Computed values

## TaRuFeAl (F-43m)
r²SCAN results
cell length a: 6.023 angstrom
crystallographic density Dx: 11.09 g cm⁻³
average nearest-neighbor distance: 2.608 angstrom

## C₈H₂Cl₄O₄ (C2/m), under 1.5 GPa pressure
HSE06+D3 results
cell length a: 8.040 angstrom
length of lattice vector b: 11.15 angstrom
lattice constant c: 5.345 angstrom
crystallographic density Dx: 2.110 g cm⁻³
average nearest-neighbor distance: 1.335 angstrom
distance from chlorine to the closest atom in its first coordination shell: 1.696 angstrom

## Bi₁₂TiO₂₀ (I23)
HSE06 results
cell length a: 10.23 angstrom
crystallographic density Dx: 8.921 g cm⁻³
average nearest-neighbor distance: 2.046 angstrom
experiment: a = 10.188 Å (X-ray diffraction), density 9074 kg/m³, or 9.074 g/cm³

## UPtSn (P-62m), under uniaxial strain of +1% in the [1-100] direction
PBEsol results
cell length a: 7.357 angstrom
lattice constant c: 4.111 angstrom
crystallographic density Dx: 14.33 g cm⁻³
average nearest-neighbor distance: 2.854 angstrom
distance from tin to the closest atom in its first coordination shell: 2.769 angstrom
longest Sn bond length in the first coordination shell: 2.790 angstrom

## SrS₃ (Aea2), (001) biaxial strain, ε = -1.2%
HSE06 results
cell length a: 6.902 angstrom
length of lattice vector b: 7.981 angstrom
lattice constant c: 7.319 angstrom
crystallographic density Dx: 3.028 g cm⁻³
average nearest-neighbor distance: 2.291 angstrom
distance from strontium to the closest atom in its first coordination shell: 2.991 angstrom

## CuAg3Au3In5 (P3m1)
r²SCAN results
remark: doubtful: the k-mesh, or the interpolation on it, may be too coarse
cell length a: 5.709 angstrom
lattice constant c: 9.215 angstrom

## Co3Ni2 (R-3m)
r²SCAN results
cell length a: 2.465 angstrom
lattice constant c: 30.36 angstrom
crystallographic density Dx: 9.174 g cm⁻³
average nearest-neighbor distance: 2.465 angstrom

## Sc₂MnNi₂ (Immm)
r²SCAN results
remark: not the ground state
cell length a: 4.111 angstrom
length of lattice vector b: 5.209 angstrom
lattice constant c: 7.555 angstrom
crystallographic density Dx: 5.383 g cm⁻³
average nearest-neighbor distance: 2.503 angstrom

## Ca3YCr4O12 (Pm)
PBE+U results
cell length a: 5.325 angstrom
length of lattice vector b: 7.549 angstrom
lattice constant c: 5.491 angstrom
∠(a, c) of the conventional cell: 90.80 degrees

## MoRu₃ (Pmm2), under uniaxial strain of -1% in the [010] direction
r²SCAN results
cell length a: 2.757 angstrom
length of lattice vector b: 4.289 angstrom
lattice constant c: 4.729 angstrom
crystallographic density Dx: 11.86 g cm⁻³
average nearest-neighbor distance: 2.661 angstrom
distance from ruthenium to the closest atom in its first coordination shell: 2.651 angstrom

## C₃₄H₁₆ (P2₁/c), (001) biaxial strain, ε = -2.25%
HSE06+D3 results
cell length a: 11.26 angstrom
length of lattice vector b: 5.057 angstrom
lattice constant c: 16.16 angstrom
crystallographic density Dx: 1.532 g cm⁻³
average nearest-neighbor distance: 1.197 angstrom
distance from carbon to the closest atom in its first coordination shell: 1.080 angstrom

## As₂Se₃ (C2/m)
HSE06+D3 results
cell length a: 13.76 angstrom
length of lattice vector b: 3.704 angstrom
lattice constant c: 9.501 angstrom
crystallographic density Dx: 5.324 g cm⁻³
average nearest-neighbor distance: 2.457 angstrom
∠(a, c) of the conventional cell: 94.85 degrees
experiment: a = 13.37, b = 3.73, c = 9.31 Å (powder, diffraction, on the paper's own axes); As2Se3 (amorphous): density 4.62 g/cm³ (bulk glass)

## Ni₃Sb (P6₃/mmc), under 20 GPa pressure
r²SCAN results
cell length a: 5.082 angstrom
lattice constant c: 4.120 angstrom
crystallographic density Dx: 10.74 g cm⁻³
average nearest-neighbor distance: 2.493 angstrom
distance from antimony to the closest atom in its first coordination shell: 2.541 angstrom
longest Sb bond length in the first coordination shell: 2.550 angstrom

## In₄GaAs₅ (I-4)
r²SCAN results
cell length a: 9.512 angstrom
lattice constant c: 6.021 angstrom
crystallographic density Dx: 5.508 g cm⁻³
average nearest-neighbor distance: 2.552 angstrom

## SrZn₃Ga (I4mm)
r²SCAN results
cell length a: 4.350 angstrom
lattice constant c: 10.61 angstrom
crystallographic density Dx: 5.848 g cm⁻³
average nearest-neighbor distance: 2.719 angstrom

## MgInF₅ (C2/c)
r²SCAN results
cell length a: 8.654 angstrom
length of lattice vector b: 6.370 angstrom
lattice constant c: 7.268 angstrom
crystallographic density Dx: 4.261 g cm⁻³
average nearest-neighbor distance: 1.971 angstrom
∠(a, c) of the conventional cell: 114.4 degrees